formula, symmetry, system, experiment, method, remark, result
cubic ordered Hf0.5Zr0.5Co2, "F-43m, No. 216", 1/1 superlattice, -, r2SCAN meta-GGA, -, mean atomic volume 13.2 Å³/atom
LuAuGe, P63mc, -, volume 19.68 Å³/atom (diffraction), r2SCAN meta-GGA, -, mean atomic volume 20.0 Å³/atom
orthorhombic N4Nb2TaV, "Pmm2, No. 25", 1/1 superlattice, -, DFT-LDA, -, ρ 9.895 g/cc; average nearest-neighbor distance 2.141 Å; a 2.874 Å; cell length b 5.581 Å; unit-cell parameter c 4.957 Å; average distance from Ta to its 6 nearest neighbors 2.150 Å
orthorhombic FeMgO8S2, "Amm2, No. 38", 2/2 superlattice, -, GGA-PBE, -, formation enthalpy -1.60 eV/atom
monoclinic B2FeNi, "P21/c, No. 14", 2/2 superlattice, -, GGA-PBEsol, -, ρ 7.343 g/cc; average nearest-neighbor distance 1.943 Å; a 6.045 Å; cell length b 3.901 Å; unit-cell parameter c 5.222 Å; cell angle beta (conventional cell) 90.20 degrees
cubic perovskite barium metatitanate, -, -, "band gap 3.41 eV (thermal gap from high-temperature equilibrium conductivity (above 600 C), conductivity minimum vs PO2)", HSE03, -, computed E_gap 2.92 eV
trigonal ordered Zr0.5Ti0.5N, "P-3m1, No. 164", 4/4 superlattice, -, GGA-PBE, -, mean atomic volume 10.9 Å³/atom
indium(II) selenide, -, "nanosheet, bilayer, one layer rotated by 180°, Se directly above In", -, rev-vdW-DF2, -, valence band maximum below the vacuum level 5.89 eV
monoclinic ordered Hf0.5Zr0.5Cl4, "P2, No. 3", 1/1 superlattice, -, vdW-DF-cx, -, average electron effective mass 4.79 m₀
NbCoPtAl, Pmmm, -, -, r2SCAN meta-GGA, -, mean atomic volume 14.3 Å³/atom
tungsten(IV) sulfide, -, "nanosheet, 180°-twisted bilayer with S in the hollow position", -, HSE06 hybrid DFT, -, electron affinity (EA) 3.83 eV
monoclinic AlAsGaSb, "Cm, No. 8", 2/2 superlattice, -, GGA-PBEsol, -, formation enthalpy -0.21 eV/atom
trigonal CNTaW, "P3m1, No. 156", 3/3 superlattice, -, DFT-LDA, -, mean atomic volume 12.5 Å³/atom
HfZrTi2Nb2N6, P3m1, 2 + 2 superlattice, -, GGA-PBEsol, -, mean atomic volume 10.5 Å³/atom
trigonal AsGaInN, "P3m1, No. 156", -, -, PET-OMat-S (machine-learned potential), -, formation enthalpy 0.18 eV/atom
LaScAl2O6, P4/mmm, 1 + 1 superlattice, -, r2SCAN meta-GGA, -, mean atomic volume 10.1 Å³/atom
Ti2Nb2Si3Pd, Pmmm, -, -, GGA-PBEsol, -, mean atomic volume 14.8 Å³/atom
gallium monoselenide, -, nanosheet, -, DFT-LDA, doubtful: it includes the strain energy of another functional's geometry, formation enthalpy -0.50 eV/atom
monoclinic BaO6SrTiZr, "Pm, No. 6", 1/1 superlattice, -, MACE-MPA-0 (machine-learned potential), -, mean atomic volume 14.1 Å³/atom
SSnTe, -, nanosheet, -, r²SCAN+D3(BJ), -, electronic density of states near the Fermi level (within about 0.2 eV) 0.284 states/eV per atom
chromium diselenide, -, "nanosheet, bilayer, one layer rotated by 180°, Se directly above Se", -, HSE06 hybrid DFT, -, computed E_gap 0.00 eV
orthorhombic AsCdMg2P, "Pmm2, No. 25", 1/1 superlattice, -, GGA-PBEsol, -, electronic density of states near the Fermi level (within about 0.4 eV) 0.139 states/eV per atom
LiGaSeS, P2/m, 1 + 1 superlattice, -, HSE06 hybrid DFT, -, computed E_gap 1.69 eV
monoclinic Al8CoNi3, "C2/m, No. 12", -, -, DFT-LDA, -, computed E_gap 0.00 eV